Calculated properties

Within MACE-MPA-0 (machine-learned potential), cubic RuCuZnSn [F-43m] is found to have a mean atomic volume of 15.1 Å^3/atom.

orthorhombic Sc3AlAsS3 [Immm] was studied in optB86b-vdW, where its computed bandgap energy equals 0.00 eV.

Within DFT-r2SCAN, orthorhombic CaGeO3 [Cmcm] (on the lattice of CaSnO3) is found to have a computed Eg^dir of 1.959 eV.

Within r2SCAN+rVV10, Sn2HgO2Cl2 [C2/m] is found to have an avg. NN distance at the Hg site (2 neighbors) of 2.097 Å.

SrIn2O4 [Pnma] was studied in r2SCAN+rVV10, where its mean atomic volume equals 13.2 Å^3/atom. As measured, SrIn2O4 (Pnma) has a volume of 13.10 Å³/atom (diffraction).

monoclinic SrZn2Cl2F4 [Cm] was studied in DFT-r2SCAN, where its average electron effective mass equals 0.48 m_0.

Within DFT-r2SCAN, rhombohedral Ca2Zn3O5 [R3m] is found to have an E_form of -2.08 eV/atom.

cubic MgHfNi2 [Fm-3m] was studied in DFT-PBEsol, where its single-crystal elastic constant C44 equals 72.64 GPa, its Poisson's ratio (Hill) equals 0.316, its longitudinal sound velocity vl (polycrystalline) equals 4.841 km/s, its transverse elastic wave velocity in the polycrystal equals 2.510 km/s and its θD^el equals 343.3 K.

orthorhombic ordered Ga0.625Al0.375Sb0.5As0.5 [Amm2] (+3% uniaxial strain along [100], other dimensions held) was studied in PET-OMat-S (machine-learned potential), where its frequency of the lowest Γ-point optical mode (negative values denote imaginary frequencies) equals 51.14 cm-1.

Within SevenNet-0 (machine-learned potential), hexagonal YNi2Ge [P63/mmc] is found to have a frequency of the lowest Γ-point optical mode (negative values denote imaginary frequencies) of 78.94 cm-1.

monoclinic InSBr [C2/m] was studied in rVV10, where its E_form equals -0.83 eV/atom.

Within DFT-PBEsol, TiNiGe [Pnma] (-0.75% biaxial strain in the (001) plane) is found to have a strain energy of 1.471 meV per atom and an average in-plane stress (tensile positive) of -2.352 GPa.

hexagonal Y3Ir2CuAl3 [P-62m] was studied in DFT-r2SCAN, where its phonon-induced electrical resistivity parallel to the basal plane at 300 K equals 59.43 uOhm cm, its phonon contribution to the c-axis resistivity at 300 K equals 24.38 uOhm cm, its λ equals 0.489 and its mean free path of electrons at 300 K equals 5.219 nm.

La3Y3Bi3Te2Se [Cm] was studied in DFT-HSE06, where its density of states within about 0.4 eV of the Fermi energy equals 0.389 states/eV per atom.

orthorhombic MgZr2In [Fmmm] was studied in DFT-r2SCAN (remark: doubtful: the cell and its end members may not have kept one structure), where its mixing energy relative to MgZr3 and MgIn3 in the I4/mmm structure equals -238.0 meV per atom.

CaPbSe2 [Cmmm] was studied in DFT-r2SCAN, where its unit cell dimension a equals 6.067 Å, its unit-cell parameter b equals 6.075 Å, its unit-cell parameter c equals 6.073 Å, its crystal density equals 6.013 g/cm3, its mean distance to the closest neighbouring atom equals 3.034 Å and its mean Pb–neighbor distance (6 nearest neighbors) equals 3.036 Å.

Within MACE-MPA-0 (machine-learned potential), rhombohedral Ta6Nb [R-3] is found to have a frequency of the lowest Γ-point optical mode (negative values denote imaginary frequencies) of 73.78 cm-1.

Within DFT (LDA), Mo2SSeTe2 [R3m] is found to have an average electron effective mass of 0.59 m_0.

tetragonal LaAgSi [I41md] was studied in DFT (LDA), where its mean atomic volume equals 22.6 Å^3/atom.

Within DFT-r2SCAN, tetragonal Ag2ZnIn [I-4m2] is found to have a phonon-induced electrical resistivity parallel to the basal plane at 300 K of 9.661 uOhm cm, a phonon contribution to the c-axis resistivity at 300 K of 14.33 uOhm cm, a λ of 0.469 and a mean free path of electrons at 300 K of 11.13 nm.

tetragonal YPd4CuGa2 [P4/mmm] was studied in DFT-r2SCAN, where its crystal density equals 9.468 g/cm3, its mean distance to the closest neighbouring atom equals 2.690 Å, its unit cell dimension a equals 4.416 Å, its unit-cell parameter c equals 6.453 Å and its avg. NN distance at the Pd site (13 neighbors) equals 2.869 Å.

Within DFT-HSE06, cubic Cu3ZnN [Pm-3m] is found to have a computed bandgap energy of 0.00 eV.

rhombohedral Li4RaSb2 [R-3m] (+0.5% biaxial strain in the (0001) plane) was studied in PET-MAD-S 1.6 (machine-learned potential), where its strain energy equals 0.270 meV per atom and its average in-plane stress (tensile positive) equals 0.334 GPa.

cubic ordered Ti0.5Hf0.5Cr2 [F-43m] was studied in MACE-MPA-0 (machine-learned potential), where its bulk modulus equals 173 GPa.

Within DFT-PBEsol, orthorhombic ordered AlP0.75Sb0.25 [Amm2] (-2.4% uniaxial strain along [100]) (remark: without LO-TO splitting) is found to have a top zone-centre optical mode of 432 cm-1.

rhombohedral BaPbSSe [R3m] was studied in DFT-PBEsol, where its mean atomic volume equals 30.2 Å^3/atom.

Within DFT-r2SCAN, tetragonal Ba4SrAu2S8 [I4/mmm] is found to have a crystal density of 5.237 g/cm3, a mean distance to the closest neighbouring atom of 2.662 Å, a unit cell dimension a of 9.993 Å, a unit-cell parameter c of 8.175 Å and a mean nearest-neighbor distance dNN(S) of 2.405 Å.

Within DFT-r2SCAN, orthorhombic ordered ZrMoAl0.75Ga0.25 [Amm2] (+2.4% biaxial strain in the (001) plane) is found to have a mean atomic volume of 18.7 Å^3/atom.

Within DFT-r2SCAN, NaGaO2 [I-42d] is found to have a mean atomic volume of 12.9 Å^3/atom. When NaGaO2 (Pna21) is measured, the volume is 13.12 Å³/atom (diffraction).

CaVNiAs2 [I-4m2] was studied in MACE-MPA-0 (machine-learned potential), where its mean atomic volume equals 18.3 Å^3/atom.

tetragonal BaMgO2 [P4/nmm] was studied in rigid-ion Morse (force field), where its mean atomic volume equals 15.2 Å^3/atom.

Within DFT-HSE06, hexagonal WPd3 [P63/mmc] is found to have a density of states within about 0.2 eV of the Fermi energy of 0.559 states/eV per atom, a shear modulus (VRH average) of 91.34 GPa, an E_VRH of 243.6 GPa, a single-crystal elastic constant C11 of 383.2 GPa, a single-crystal elastic constant C12 of 203.6 GPa and a single-crystal elastic constant C13 of 147.6 GPa.